DFT results

| compound | symmetry | system | functional | remark | volume [Å³/atom] | observed |
|---|---|---|---|---|---|---|
| trigonal ZrCaO₃ | #156 | (0001) plane strained biaxially by -2% | SevenNet-l3i5+D3(BJ) (machine-learned potential) | - | 12.5 | unstrained ZrCaO3 (Pm-3m): volume 12.99 Å³/atom (diffraction) |
| orthorhombic Sr₂SbNbO₆ | #38 | - | PBEsol | - | 14.7 | - |
| WMoS4 | P-6m2 | -1% uniaxial strain along [1-100] | GFN1-xTB (tight binding) | doubtful: it relaxed to a cell whose proportions differ from the given one's by over 8% | 17.2 | - |
| CdZn3S2Te2 | Cmm2 | -2% biaxial strain in the (010) plane | PBE+D3 | - | 25.2 | - |
| monoclinic MoWS₃Se | #8 | (100) plane strained biaxially by -1% | PET-MAD-S 1.6+D3(BJ) (machine-learned potential) | - | 18.2 | - |
| trigonal AlInPSb | #156 | - | r²SCAN | - | 27.4 | - |
| lonsdaleite (C) | #194 | - | r²SCAN | - | 5.7 | volume 5.56 Å³/atom (diffraction) |
| CaCl2-type CaBr₂ | - | - | PBEsol | - | 31.9 | volume 32.74 Å³/atom (diffraction) |
| zinc-blende AlAs | F-43m | -4.5% biaxial strain in the (110) plane | LDA | - | 21.0 | unstrained AlAs (F-43m): volume 22.67 Å³/atom (diffraction) |
| monoclinic Nb₂O₅ | #10 | - | PBEsol | - | 13.7 | Nb2O5 (C2/c): volume 11.91 Å³/atom (diffraction) |
| Ti2CO2 | I-4m2 | -1.2% biaxial strain in the (110) plane | PBE+D3(BJ) | - | 12.4 | - |
| orthorhombic Ni₂CoFe | #51 | - | PBEsol | - | 10.5 | - |